Computed values

r²SCAN predicts that SrO2 (space group Pnma, no. 62) ((001)-plane biaxial strain: -0.8%) has a calculated band-gap energy of 2.92 eV. PBEsol gives CdSiSbAs (space group I2_12_12_1, no. 24) (remark: without LO-TO splitting) a highest Γ-point phonon frequency of 356 cm⁻¹. r²SCAN gives Sc2TlRbTe4 (space group P-6m2, no. 187) a Debye temperature from elastic constants of 195.0 K. BEEF-vdW gives MoMn2Ga (space group Fm-3m) (remark: doubtful) a cell volume per atom of 14.1 Å3/atom. PBEsol predicts that Pd7Al (space group Fm-3m) has an incompressibility of 199 GPa. WC gives ScInGaAlSe6 (space group R3) a calculated minimum direct band gap of 1.036 eV. PET-OMAD-S (machine-learned potential) gives In4GaAs4Bi (space group R3m, no. 160) a second-order elastic constant C44 of 20.56 GPa, a polycrystalline Poisson's ratio ν (Hill average) of 0.296, a longitudinal sound velocity vl (polycrystalline) of 3.691 km s⁻¹, a vt (polycrystal) of 1.986 km s⁻¹ and a Debye temperature from elastic constants of 215.2 K. LDA predicts that BTe (space group P-3m1, no. 164) has a cell volume per atom of 20.3 Å3/atom. AM05 predicts that GaZn2Ca (space group R-3m, no. 166) has a calculated band-gap energy of 0.00 eV. HSE06 predicts that Co5Zr (space group P6/mmm, no. 191) (remark: doubtful) has a cell volume per atom of 13.5 Å3/atom. PBEsol gives Zn2AgCu3Si2Se8 (space group C2, no. 5) an average electron effective mass of 0.06 mₑ. SCAN gives Ta6ZrC7 (space group C2/m, no. 12) a DOS near EF (about ±0.4 eV) of 0.284 states/eV per atom. PBEsol predicts that α-cristobalite SiO2 has a cell volume per atom of 14.8 Å3/atom. In the lab, SiO2 (P41212) shows a volume of 14.35 Å³/atom (diffraction). r²SCAN gives Al (space group Pm-3n, no. 223) a DOS near EF (about ±0.2 eV) of 0.381 states/eV per atom. TM predicts that BiSnIn (space group Pnma, no. 62) (remark: doubtful: it includes the strain energy of another functional's geometry) has a heat of formation of 0.02 eV/atom. r²SCAN predicts that Ni3Pt4Mo (space group I4/mmm, no. 139) (external pressure of 4.5 GPa) has a DOS near EF (about ±0.2 eV) of 1.251 states/eV per atom. rVV10 predicts that PbNi9Fe2 (space group P4/mmm, no. 123) has a heat of formation of 0.03 eV/atom. r2SCAN+D3(BJ) gives LiO2Br (space group P4_2/ncm, no. 138) a cell volume per atom of 13.8 Å3/atom. rVV10 predicts that C4H16B5NO11 (space group P1, no. 1) ((001) in-plane biaxial strain of +1.5%, no out-of-plane cell relaxation) (remark: doubtful: the cell isn't fully relaxed) has an orientationally averaged effective hole mass (harmonic average) of 9.094 mₑ, an energy difference ΔE with respect to the unstrained lattice of 0.656 meV atom⁻¹ and a half-trace of the in-plane stress tensor (compression negative) of 0.672 GPa. SCAN gives PbBeMgGeAs4 (space group C2, no. 5) (remark: doubtful: it includes the strain energy of another functional's geometry) a heat of formation of -0.18 eV/atom. rVV10 predicts that C3H20Cl2N2O5Pt (space group P-1, no. 2) (external pressure of 2 GPa) (remark: doubtful: the cell isn't fully relaxed) has a cell volume per atom of 8.2 Å3/atom. Experimentally, C3H20Cl2N2O5Pt (P-1) at ambient pressure has a volume of 9.32 Å³/atom (150 K, diffraction). HSE06 gives MnY3O (space group P4/mbm, no. 127) (remark: doubtful: it includes the strain energy of another functional's geometry) a heat of formation of -1.23 eV/atom. MACE-MPA-0 (machine-learned potential) gives GaPd2Sc (space group Cmcm, no. 63) (remark: without LO-TO splitting) a highest Γ-point phonon frequency of 232 cm⁻¹. PBEsol gives Ac2SeH4 (space group R-3m, no. 166) a heat of formation of -1.01 eV/atom. PET-OMat-S (machine-learned potential) gives Pt2PdCo2 (space group C2/m, no. 12) a G_VRH of 75.60 GPa, a VRH Young's modulus of 198.8 GPa, a polycrystalline Poisson's ratio ν (Hill average) of 0.315, a longitudinal sound velocity vl (polycrystalline) of 4.352 km s⁻¹, a vt (polycrystal) of 2.263 km s⁻¹ and a Debye temperature from elastic constants of 314.2 K. LDA gives Al2Co4OsCr (space group R-3m, no. 166) (remark: doubtful: it includes the strain energy of another functional's geometry) a heat of formation of -0.15 eV/atom. PBEsol predicts that TiTa3C2Ge2 (space group P3m1, no. 156) has a min. optical phonon freq. at Γ (imag. as negative) of 77.14 cm⁻¹. LAK predicts that WAs2 (space group Pa-3, no. 205) (remark: doubtful: it includes the strain energy of another functional's geometry) has a heat of formation of 0.71 eV/atom. r²SCAN gives CrTi2 (space group I4/mmm, no. 139) ((001)-plane biaxial strain: +1.5%) a strain component in the direction normal to (001) of -1.584 %. r²SCAN gives In5Ni2Zr (space group I4/mmm, no. 139) a cell volume per atom of 18.7 Å3/atom. HSE06 gives GaB4As3PSb (space group P1, no. 1) (external pressure of 6 GPa) a calculated minimum direct band gap of 2.353 eV and an orientationally averaged effective hole mass (harmonic average) of 0.235 mₑ. r²SCAN predicts that RhBiSe (space group P213) (at 6 GPa) has a median optical transition energy of 2.222 eV.